Calculated properties

VCl3 (#148) was studied in MACE-MPA-0 (a learned potential that was trained on PBE), at its own relaxed structure and not DFT's, where its E_f equals -1.24 eV per atom. In the lab, it shows a formation enthalpy of -581 kJ/mol (BiI3 type).

Within revPBE+D3, HgF (I4/mmm) is found to have a V/N of 19.7 Å^3/atom. In the lab, it shows a volume of 18.25 Å³/atom (diffraction).

ferroelectric LiNbO3 (R3c) was studied in optB86b-vdW, where its V/N equals 10.6 Å^3/atom. As measured, it has a volume of 10.55 Å³/atom (diffraction).

Ti3O7H2 (#12) was studied in HSE06+D3, where its V/N equals 11.2 Å^3/atom. Measurements on it find a volume of 11.31 Å³/atom (300 K, diffraction).